When ordered Mg$_{0.5}$Zn$_{0.5}$O in P-6m2 is calculated with HLE16, the computed E$_{gap}$ is 3.41 eV. In the lab, Mg0.5Zn0.5O (alloy) shows a band gap of 4.5 eV (film, metastable solid solution).
We ran MS-PBEl on CsKPF$_6$ in P3m1 and found that its computed E$_{gap}$ is 0.00 eV.
When Ta$_3$RuN$_4$ in P-6m2 is calculated with LDA (VWN), the computed E$_{gap}$ is 0.00 eV.
We ran HSE06 on La6MoO12 in R-3 (at 2 GPa) and found that its computed E$_{gap}$ is 3.71 eV.
When ordered Sn$_{0.2}$Si$_{0.8}$ in C2/m is calculated with HSE06, the computed E$_{gap}$ is 0.71 eV.
When PdAg$_2$Br$_6$ in P-31m is calculated with HSE06, the computed E$_{gap}$ is 0.57 eV.
We ran HSE06+D3(BJ) on Zr$_3$S$_3$SeTe$_2$ in Cm (-3% biaxial strain parallel to (001)) and found that its computed E$_{gap}$ is 0.59 eV.
When Al5Zn in P-6m2 is calculated with HSE06, the computed E$_{gap}$ is 0.00 eV.
When zinc-blende gallium monoarsenide in F-43m (under +2.25% shear between [110] and [001]) is calculated with r²SCANh, the computed E$_{gap}$ is 1.45 eV. As measured, unstrained GaAs (F-43m) has a band gap of 1.35 eV (direct).
When GeSi7 in P-4m2 (+3% biaxial strain in the (001) plane) is calculated with HSE06, the computed E$_{gap}$ is 0.60 eV.
When TaVTi$_4$Ga$_2$ in I4/mmm (+2% (001) biaxial strain, out-of-plane dimension fixed) is calculated with PBEsol, the computed E$_{gap}$ is 0.00 eV.
We ran LDA on VMo$_3$N$_4$ in P-6m2 (under +1.2% shear between [0001] and [1-100]) and found that its computed E$_{gap}$ is 0.00 eV.
When SrCaNCl in P63mc is calculated with evGW0@r²SCAN, the computed E$_{gap}$ is 3.78 eV.
We ran HSE06 on PbGeO4 in I-4m2 and found that its computed E$_{gap}$ is 1.31 eV.
When NiP2 in P21/c is calculated with vdW-DF3-opt2, the computed E$_{gap}$ is 0.00 eV. Experimentally, NiP2 (monoclinic, C2/c) has a band gap of 0.5 eV (polycrystal, thermal gap, extrapolated to 0 K, resistivity versus temperature).
We ran AM05 on barium monosulfide (BaS) in R3m and found that its computed E$_{gap}$ is 2.23 eV. In experiments on BaS (Fm-3m), the band gap is 3.88 eV.
We ran r2SCAN on MgPt$_2$In in I4/mmm (+3% biaxial strain parallel to (001)) and found that its computed E$_{gap}$ is 0.00 eV.
When ordered Ge$_{0.5}$Si$_{1.5}$C$_3$ in Cm (under 10 GPa) is calculated with LDA, the computed E$_{gap}$ is 0.00 eV.
When Hf$_2$ZrS$_4$Se$_2$ in Cm is calculated with DD-r²SCANH+SOC, the computed E$_{gap}$ is 1.64 eV.
When ordered InAs$_{0.25}$Sb$_{0.75}$ in Pmm2 is calculated with PBEsol, the computed E$_{gap}$ is 0.00 eV.
We ran vdW-DF3-opt2 on Cs$_3$ClBr$_2$ in P-3m1 and found that its computed E$_{gap}$ is 4.27 eV.
We ran mBEEF on ZrTi$_2$SnS$_8$ in P2/m (-0.75% biaxial strain parallel to (001)) and found that its computed E$_{gap}$ is 0.46 eV.
When Ag$_2$Li$_2$ZrO$_4$ in C2/m is calculated with RS-DDH, the computed E$_{gap}$ is 2.85 eV.
When Na$_2$HfCl$_2$Br$_4$ in C2/m (keeping the In$_2$HfCl$_2$Br$_4$ lattice) is calculated with DD-r²SCANH, the computed E$_{gap}$ is 6.03 eV.